Simulation summary

CdGeAsP [I2₁2₁2₁] by HSE06 -> calculated minimum direct band gap 1.04 eV
Rb2InGe4As7 [Cm] by HSE06 -> calculated minimum direct band gap 0.12 eV
Bi₂SnTe₄ [R-3m] by HSE06 -> calculated minimum direct band gap 0.85 eV
HgAu₃I₃ [C2/m] by HSE06 -> calculated minimum direct band gap 1.21 eV
CdInSbTe [R3m] by HSEsol -> calculated minimum direct band gap 0.82 eV, calculated band gap with SOC 0.54 eV, crystal density 5.82 g/cc, energy relative to competing phases 19 meV atom⁻¹
CaZnSiO4·H2O [Cc] by HSE06 -> calculated minimum direct band gap 5.61 eV
KGaSb₄ [Pnma] by HSE06 -> calculated minimum direct band gap 0.76 eV
NaLaMgWO6 [C2/m] by HSE06 -> calculated minimum direct band gap 4.70 eV
CaPtO₃ [Cmcm] by PBE0 -> calculated minimum direct band gap 4.03 eV, crystal density 8.29 g/cc, energy relative to competing phases 11 meV atom⁻¹
BaSrHfZrO₆ [F-43m] by HSE06 -> calculated minimum direct band gap 5.00 eV
Ca₂FeSbO₆ [P2₁/m] by HSE06 -> calculated minimum direct band gap 3.67 eV, calculated band gap with SOC 3.66 eV
Ba3(AsO4)2 [R-3m] by HSE06 -> calculated minimum direct band gap 6.54 eV, crystal density 5.55 g/cc, energy relative to competing phases -152 meV atom⁻¹ [measured: density = 5.6 g/cm³ (trigonal)]
InSbSe [Pm] by HSE06 -> calculated minimum direct band gap 1.67 eV
Ba2OTe [P4/nmm] by HSE06 -> calculated minimum direct band gap 1.78 eV, calculated band gap with SOC 1.62 eV [measured: band gap = 2.93 eV (single crystal, optical absorption edge), optical gap = 2.93 eV (for light polarised perpendicular to c, at an unstated temperature, by optical absorption, on a thin flake of a single crystal)]
Ca₂Mn₃O₈ [C2/m] by HSE06 -> calculated minimum direct band gap 3.57 eV
SnV₄O₁₂ [C2] by HSE06 -> calculated minimum direct band gap 4.30 eV
LaPO4 [P21/c] by HSE06 -> calculated minimum direct band gap 7.61 eV [measured: optical gap = 8.0 eV (host exciton creation energy near 10 K)]
orthorhombic BaNb₂O₆ [C222₁] by HSE06 -> calculated minimum direct band gap 4.64 eV, calculated band gap with SOC 4.58 eV, crystal density 5.60 g/cc, energy relative to competing phases 9 meV atom⁻¹ [measured: band gap = 3.84 eV (powder, diffuse reflectance), band gap = 3.77 eV (powder, diffuse reflectance); BaNb2O6 (orthorhombic): density = 5.44 g/cm³ (298 K)]
Mg₃ZnSe₄ [P-43m] by r2SCANh -> calculated minimum direct band gap 3.37 eV, calculated band gap with SOC 3.24 eV, crystal density 3.72 g/cc, energy relative to competing phases 16 meV atom⁻¹
Ag₂InAlTe₄ [I-4] by rev-vdW-DF2 -> calculated minimum direct band gap 0.48 eV
Cd₅SeS₄ [R3m] by HSE06 -> calculated minimum direct band gap 1.67 eV, crystal density 4.88 g/cc, energy relative to competing phases 7 meV atom⁻¹
LaSc₃Te₆ [P2₁/m] by HSE06 -> calculated minimum direct band gap 0.53 eV, calculated band gap with SOC 0.35 eV, crystal density 5.73 g/cc, energy relative to competing phases 34 meV atom⁻¹
Ca3Sn2O7 [Cmc21] by HSE06 -> calculated minimum direct band gap 4.52 eV, crystal density 5.00 g/cc, energy relative to competing phases 22 meV atom⁻¹
CdZn₄S₅ [P3m1] by HSE06 -> calculated minimum direct band gap 2.57 eV, calculated band gap with SOC 2.54 eV [measured: CdZn4S5 (alloy, F-43m): band gap = 3.25 eV (film, 190 nm, optical absorption)]
Ho₂O₂S [P-3m1] by r2SCAN+rVV10 (remark: 4f levels left out) -> calculated minimum direct band gap 3.65 eV
NaY(SeO₃)₂ [Pna2₁] by HSE06 -> calculated minimum direct band gap 5.69 eV, calculated band gap with SOC 5.68 eV
PbSe₂ [Fd-3m] by HSE06 -> calculated minimum direct band gap 0.28 eV
Rb₂CdGeTe₄ [I-42m] by HSE06 -> calculated minimum direct band gap 1.56 eV
NaBrF₄ [I4/mcm] by HSE06+D3 -> calculated minimum direct band gap 5.02 eV, calculated band gap with SOC 4.99 eV, crystal density 3.50 g/cc, energy relative to competing phases -50 meV atom⁻¹
ZnBeO₂ [Pna2₁] by HSE06 -> calculated minimum direct band gap 4.77 eV
ZnCoF₆ [R-3] by HSE06 -> calculated minimum direct band gap 2.50 eV
GaTiOF5 [P1] by HSE06 -> calculated minimum direct band gap 5.99 eV